Simulation summary

- HfVSe3Te [Cm, no. 8], 2D sheet, 2-layer slab: MS-PBEl (remark: doubtful) work function Φ 5.25 eV
- InGa5Sb6 [R3], neutral In-on-Ga antisite (site 2 of 3), 24-atom cell, from the pure elements: PET-MAD-S 1.6 (machine-learned potential) E_form 0.13 eV
- Ti2Ge [P-62m, no. 189], (10-10) surface plane, thickness t = 17.9 Å: PBEsol work function Φ 4.02 eV
- Fe2Co [P-3m1, no. 164], nickel dopant on a cobalt site, substituted fraction x = 1/9: r2SCAN substitutional energy 0.49 eV
- Hg2Zn5S6Te [R3m, no. 160], fluorine dopant on a sulfur site (site 2 of 6), substituted fraction x = 1/18: r2SCAN+D3(BJ)-ATM (remark: doubtful: it includes the strain energy of another functional's geometry) substitutional energy -0.78 eV
- CuAlGe [F-43m, no. 216], (110) surface plane, thickness t = 6.1 Å: r2SCAN work function Φ 4.75 eV
- YZrSe3 [P21/m, no. 11], (010) surface plane, thickness t = 5.7 Å: PET-MAD-S 1.6 (machine-learned potential) specific surface energy 0.86 J m-2
- ScPt3Al2 [P63/mmc], neutral Pt-on-Sc antisite, 48-atom cell: r2SCAN+rVV10 N(E) within ~0.4 eV of EF 0.286 states/eV per atom
- Ni5CuAl4 [P4/mmm], (110) surface, 8.1 Å film: HSEsol calculated energy gap 0.00 eV
- ZrSe3 [P21/m, no. 11]: r2SCAN+rVV10 cell parameter a 5.439 Å, lattice constant b 3.763 Å, c-axis length 9.497 Å [measured: a = 5.415, b = 3.753 Å (monoclinic quasi-1D ZrSe3, 300 K, powder XRD, on the paper's own axes)]
- Sr4SeSI4 [C2/m, no. 12]: GLLB-SC (remark: doubtful) electron effective mass m* 0.59 m_0
- Cd3Zn2Se2Te3 [Imm2]: HSE06 cell parameter a 4.388 Å, lattice constant b 4.406 Å, c-axis length 31.12 Å, ρ_calc 5.567 g/cm3, mean NN distance 2.671 Å, shortest interatomic distance 2.531 Å
- Rb3BiS4 [I-43m, no. 217]: WC hole eff. mass (directional harmonic avg.) 2.181 m_0
- Mo2Rh2Pt5 [C2/m, no. 12], (100) surface plane, thickness t = 4.1 Å: HSE06 work function Φ 4.85 eV
- cubic AlAs, (110) surface plane, thickness t = 6.0 Å: PBEsol E_vac − E_CBM 5.15 eV [measured: AlAs (F-43m): electron affinity = 3.5 eV (300 K)]
- TiP2S6 [R3, no. 146], neutral vacant titanium site, 36 atoms per supercell: PBEsol (remark: doubtful: the moment doesn't fit the electron count, so bands are partly filled on this k-mesh) net μ_spin per cell 1.576 Bohr magnetons, highest spin moment of any atom 0.357 Bohr magnetons
- Sr4Pt3Ga [Pmm2, no. 25], neutral gallium-on-platinum antisite defect (next to 2 Ga), 32 atoms per supercell: r2SCAN maximum host-atom displacement 0.074 Å
- Zr2CoGa [P21/m], (010) surface, 3.7 Å film: r2SCAN+rVV10 specific surface energy 2.00 J m-2
- Cs2K2Mg4Sb3As [I4mm, no. 107]: LDA hole eff. mass (directional harmonic avg.) 0.506 m_0
- HfNb4WC4 [P-1, no. 2], neutral vacant carbon site (next to 1 Hf, 3 Nb and 2 W), 30 atoms per supercell: MS0 N(E) within ~0.4 eV of EF 0.376 states/eV per atom
- TaNb5Mo6 [C2/m, no. 12]: HSE06 N(E) within ~0.4 eV of EF 0.602 states/eV per atom
- Eu4NiPtCu2Al8 [Cm, no. 8]: HSE06 N(E) within ~0.4 eV of EF 0.391 states/eV per atom, spin polarization near EF 6.33 %, highest spin moment of any atom 6.959 Bohr magnetons
- Fe3Co4NiB4 [Cmm2, no. 35], zinc dopant on an iron site (next to 4 B, 8 Co, 1 Fe and 2 Ni), substituted fraction x = 1/9: PBEsol N(E) within ~0.4 eV of EF 0.878 states/eV per atom, spin polarization near EF -33.23 %, net μ_spin per cell 24.27 Bohr magnetons, highest spin moment of any atom 1.922 Bohr magnetons
- M'-YTaO4 [P2/c]: DD-RSH-CAM calculated maximum gap around the Fermi energy 6.938 eV, calculated E_gap (HOMO-LUMO) 6.938 eV [measured: optical gap = 5.1 eV (at an unstated temperature, from absorption and luminescence, on a powder)]